ordered Hf$_{0.25}$Ti$_{0.75}$O$_2$ (Cm, #8) ([001], [010] shear strain component = +2.4%) was studied in r2SCAN meta-GGA, where its calculated energy gap equals 3.27 eV. full-Heusler MnPd$_2$Sb (+0.8% [001] uniaxial strain) was studied in LDA (VWN), where its density of states within about 0.2 eV of the Fermi energy equals 0.455 states/eV per atom, its Fermi velocity averaged over the Fermi surface equals 5.186 10⁵ m/s, its spin polarisation near the Fermi level equals -17.08 % and its largest single-site spin moment (m$_{max}$) equals 3.886 Bohr magnetons. Experiment gives unstrained MnPd2Sb (Fm-3m) an ordered moment of 4.4 μB (for Mn, magnetic and neutron diffraction study). Within DFT (PBEsol), ZrWO$_5$ (I4mm, #107) (remark: doubtful) is found to have a reciprocal of the direction-averaged inverse hole effective mass of 1.552 m_0. Within GW (G₀W₀@PBE), SnSSe (P6$_3$mc, #186) (ε$_{biax}$ = +1.5% in the (0001) plane) is found to have a calculated energy gap of 1.11 eV. In the lab, SnSSe (alloy, P-3m1) shows a band gap of 1.59 eV (nanostructure, diffuse reflectance).